| Crystal | Space group | Case | experimental value | Functional | Remark | Result |
|---|---|---|---|---|---|---|
| MgMoF$_6$ (magnesium molybdenum fluoride) | No. 163 | biaxially strained by -1.6% in the (0001) plane | - | PBEsol | - | net moment 0.2 μB per atom |
| C2P2O6Te2 | C2/c | at 6 GPa | - | HSE06+D3(BJ) | - | calculated band gap 0.0 eV |
| K$_4$NiP$_2$ (potassium nickel phosphide) | No. 166 | - | - | PET-OMat-S (machine-learned potential) | not the ground state | energy of formation -0.3 eV per atom |
| CoCu$_3$C$_6$N$_6$ | No. 162 | same cell size and shape as CoAg$_3$C$_6$N$_6$ | - | MS1 | doubtful | hole mass (harmonic mean over directions) 2.140 m_e |
| Ir$_3$RuO$_8$ (iridium ruthenium oxide) | No. 71 | under uniaxial strain of +3% in the [100] direction | - | r2SCAN | - | density of states within about 0.4 eV of the Fermi level 0.463 states/eV per atom; uniaxial stress, positive in tension 15.63 GPa |
| FrLiHgSe$_2$ (francium lithium mercury selenide) | No. 119 | - | - | PBEsol | - | calculated band gap 0.7 eV |
| manganese metagermanate (MnGeO$_3$) | No. 155 | - | - | rigid-ion Morse (force field) | not the ground state | bulk modulus 178 GPa |
| RbScGaF$_7$ (rubidium scandium gallium fluoride) | No. 38 | under uniaxial strain of -2.4% in the [001] direction | - | HSE06 | - | lattice constant a 4.000 Å; lattice constant b 6.415 Å; lattice constant c 10.50 Å; density 4.106 g/cm³; mean distance to the nearest neighbour 2.078 Å; shortest distance from Rb to its first shell of neighbours 2.797 Å |
| Cd$_2$Sn$_2$STe$_3$ | No. 99 | - | - | PET-OMat-S (machine-learned potential) | - | energy of formation -0.3 eV per atom |
| CuCNSe | No. 186 | - | - | LDA | doubtful | mean electron mass 0.49 electron masses |
| Co-Fe-Pt-Ni compound Co$_4$FePtNi$_{12}$ | No. 2 | under uniaxial strain of +2% in the [100] direction | - | HSE06 | - | net moment 1.2 μB per atom |
| zircon gadolinium orthovanadate | - | under uniaxial strain of -1.6% in the [001] direction | - | HSE06 | - | net moment 1.2 μB per atom |
| ZnInAsS | R3m | - | - | HSE06 | - | calculated band gap 0.9 eV |
| NiFe | Pm-3m | - | NiFe (P4/mmm): volume 11.49 Å³/atom (diffraction) | SevenNet-l3i5 (machine-learned potential) | - | volume 11 Å³ per atom |
| CoIrNiSi$_6$ (cobalt iridium nickel silicide) | No. 156 | - | - | MACE-MPA-0 (machine-learned potential) | - | lowest optical phonon at the zone centre (negative if imaginary) 64.67 cm⁻¹ |
| ZnSnSe (zinc tin selenide) | No. 156 | - | - | LDA | - | energy of formation -0.2 eV per atom |